We ran LDA on MnSe₂O₅ (C2/c, no. 15) and found that its largest atomic spin magnetic moment is 4.773 Bohr magnetons.
When the (10-10) surface of Rb₂LiCrBr₆ (P-3m1, no. 164) (12.6 Å film) is calculated with PBEsol, the largest atomic spin magnetic moment is 2.857 Bohr magnetons.
When the (1 0 0) surface of CuZrF₆ (C2/m, no. 12) (8.6 Å film) is calculated with PBEsol+U, the largest atomic spin magnetic moment is 0.808 Bohr magnetons.
When V substituting for Nb in Li2NbO3 (C2/m) (1 in 6) is calculated with PBEsol (remark: doubtful: two programs disagree under PBEsol), the largest atomic spin magnetic moment is 1.320 Bohr magnetons.
When AmP (Fm-3m, no. 225) is calculated with HSEsol, the largest atomic spin magnetic moment is 5.944 Bohr magnetons.
When CuSiO₃ (Pmma, no. 51) is calculated with mBJ (remark: not the ground state), the largest atomic spin magnetic moment is 0.792 Bohr magnetons.
We ran HSEsol on the (100) surface of SrCrMn2F8 (Cmmm) (10.5 Å film) (remark: not the ground state) and found that its largest atomic spin magnetic moment is 4.455 Bohr magnetons.
We ran PBEsol on CuPtF₆ (P-1, no. 2) and found that its largest atomic spin magnetic moment is 0.652 Bohr magnetons.
We ran r2SCAN on a sheet of CrPd2O6 and found that its largest atomic spin magnetic moment is 1.923 Bohr magnetons.
We ran AM05 on the Na(Ge) defect in half-Heusler TiPtGe (F-43m, no. 216) (1 in 8) and found that its largest atomic spin magnetic moment is 0.252 Bohr magnetons.
We ran PBEsol on CsRbVF₂Br₄ (I-4m2, no. 119) and found that its largest atomic spin magnetic moment is 0.929 Bohr magnetons and its Rb₂VF₂Br₄–Cs₂VF₂Br₄ mixing energy (I4/mmm endmembers as reference) is 3.033 meV per atom.
We ran r²SCAN+rVV10 on Fe substituting for V in B2 VRu (Pm-3m) (1 in 16) and found that its largest atomic spin magnetic moment is 3.203 Bohr magnetons.
In experiments on Sr2MnWO6 (P21/c), the ordered moment is 4.54 μB (for Mn, 2.4 K, neutron powder diffraction). We ran GAM on Sr₂MnWO₆ (P2₁/c, no. 14) (remark: not the ground state) and found that its largest atomic spin magnetic moment is 4.500 Bohr magnetons.
When the (1 1 0) surface of Pd₂NiAu (P4/mmm, no. 123) (7.9 Å film) is calculated with HSE12, the largest atomic spin magnetic moment is 1.651 Bohr magnetons.
We ran HSE06 on the (1 1 0) surface of NaNiO₂ (P2₁/c, no. 14) (11.7 Å film) and found that its largest atomic spin magnetic moment is 1.587 Bohr magnetons.
We ran AM05 on BaScV₂O₈ (P-3m1, no. 164) (remark: doubtful: a missing or small moment may come from starting with too little spin, or none) and found that its largest atomic spin magnetic moment is 0.000 Bohr magnetons.